Calculated properties

crystal; symmetry; case; method; remark; result; measured
Ga2AsSb; Fdd2; I-4 order; SevenNet-0 (machine-learned potential); -; volume 26.7 Å³/atom; -
HfPt2S10Ta2; C2/m; external pressure of 3 GPa; r²SCAN+D3(BJ); -; density of states within about 0.4 eV of the Fermi level 0.284 states/eV per atom; -
BLiSe2; I-42d; -; MS0; -; "onset of strong absorption (10 per μm) 4.460 eV; reflectance at 589 nm 18.34 %; refractive index at 589 nm 2.498; extinction coefficient at 589 nm 0.000; refractive index at 193 nm 3.032; extinction coefficient at 193 nm 2.117"; -
rhombohedral GeO4Zn2; -; -; r²SCAN; without LO-TO splitting; highest zone-center phonon frequency 798 cm-1; highest zone-centre phonon = 802 cm⁻¹ (micro-Raman)
SbPbF7; P-1; at 2 GPa; DD-RSH-CAM+SOC; -; calculated band gap 7.61 eV; -
3R-NbS2; R3m; -; rVV10; -; volume 20.0 Å³/atom; -
CoHf4Zr; P4/mmm; -; HSE; -; formation energy 0.04 eV/atom; -
PdZn; Pmmn; -; HSE; -; "density of states within about 0.2 eV of the Fermi level 0.242 states/eV per atom; mean Fermi velocity 10.98 10⁵ m/s; shear modulus (Hill average) 28.83 GPa; Young's modulus (Hill average) 80.23 GPa; Poisson's ratio (Hill average) 0.391; longitudinal speed of sound in a polycrystal 4.072 km/s"; -
Pb5SnTe7Zn; R3m; -; HSE; -; calculated band gap 0.64 eV; -
ε-Fe; -; uniaxial strain ε = +1% along [1-100]; optB88-vdW; -; volume 10.2 Å³/atom; unstrained Fe (Im-3m): volume = 11.64 Å³/atom (10 K, diffraction)
InPd3; Pm-3m; +3.6% equibiaxial strain in (110); SCAN+rVV10; -; "density of states within about 0.2 eV of the Fermi level 0.745 states/eV per atom; mean Fermi velocity 3.815 10⁵ m/s; energy relative to the unstrained cell 27.63 meV/atom; mean in-plane stress, positive in tension 7.882 GPa"; -
YAgAl; P-62m; -; HSE; -; lowest optical phonon at the zone centre (negative if imaginary) 90.79 cm⁻¹; -
C3H6N2S; P2_1/c; external pressure of 0.5 GPa; HSE06+D3(BJ); -; volume 9.0 Å³/atom; C3H6N2S (P21/c) at ambient pressure: volume = 9.55 Å³/atom (120 K, diffraction)
S6Se2VW3; P3m1; external pressure of 1 GPa; r²SCAN+D3(BJ)-ATM; -; "density of states within about 0.4 eV of the Fermi level 0.089 states/eV per atom; spin polarisation near the Fermi level -50.38 %; largest spin moment on one atom 0.880 μB"; -
AsIn3Se4Zn; P1; P1 ordering, 39% unlike pairs; r²SCAN; -; energy relative to the P1 order with 50% unlike pairs 10.07 meV/atom; -
Fe4C2AsSe; P-6m2; -; MACE-MPA-0 (machine-learned potential); without LO-TO splitting; highest zone-center phonon frequency 370 cm-1; -